Calculated properties

Calculations on rhombohedral ordered YSe<sub>0.5</sub>S<sub>0.5</sub> in R3m with r2SCAN yield a heat of formation of -2.2 eV atom⁻¹.
Calculations on triclinic Sr<sub>14</sub>Nb<sub>12</sub>O<sub>42</sub>N in P1 (treated as non-magnetic) with r2SCAN yield a heat of formation of -3.1 eV atom⁻¹.
Calculations on ilmenite cadmium titanate in R-3 with HSE06 yield a heat of formation of -2.4 eV atom⁻¹. When it is measured, the formation enthalpy is -1231 kJ/mol, or -2.551 eV/atom (298 K, Barin's thermochemical tables).
With r2SCAN+rVV10, we obtain for CaCrTeO6 in P312 a heat of formation of -2.1 eV atom⁻¹.
With r2SCAN+rVV10, we obtain for CdO in Fm-3m a heat of formation of -1.3 eV atom⁻¹. Experimentally, CdO (Fm-3m) has a formation enthalpy of -259.6 kJ/mol (298 K).
With r2SCAN, we obtain for cubic intermetallic Ta<sub>3</sub>Co in Pm-3n a heat of formation of 0.0 eV atom⁻¹.
Calculations on triclinic BaBS<sub>3</sub> in P1 with r2SCAN yield a heat of formation of -1.3 eV atom⁻¹.
With r2SCAN, we obtain for cubic bismuth platinum sulfide BiPtS in P2<sub>1</sub>3 a heat of formation of -0.4 eV atom⁻¹.
Calculations on CaNi5As2 in Immm with r2SCAN yield a heat of formation of -0.4 eV atom⁻¹.
Calculations on Mn7As10O18Br8 in P-1 with r2SCAN+U+rVV10 yield a heat of formation of -1.4 eV atom⁻¹.
With r2SCAN+U, we obtain for monoclinic calcium copper cobalt oxide Ca<sub>15</sub>Cu<sub>16</sub>CoO<sub>32</sub> in C2/m a heat of formation of -2.0 eV atom⁻¹.
Calculations on CrAl7 in Fm-3m with revTPSS yield a heat of formation of 0.0 eV atom⁻¹. When CrAl7 (θ, C2/m) is measured, the formation enthalpy is -107 kJ/mol.
With r2SCANh, we obtain for Ag8AlAs7Se16 in P-1 a heat of formation of -0.2 eV atom⁻¹.
Calculations on orthorhombic niobium nickel boride NbNiB<sub>3</sub> in Cmcm with r2SCAN yield a heat of formation of -0.5 eV atom⁻¹.
With r2SCAN, we obtain for tetragonal intermetallic ScFeGa<sub>5</sub> in P4/mmm a heat of formation of -0.4 eV atom⁻¹.
Calculations on monoclinic BaMo(AsO<sub>4</sub>)<sub>2</sub> in C2/m with r2SCAN+U yield a heat of formation of -2.0 eV atom⁻¹.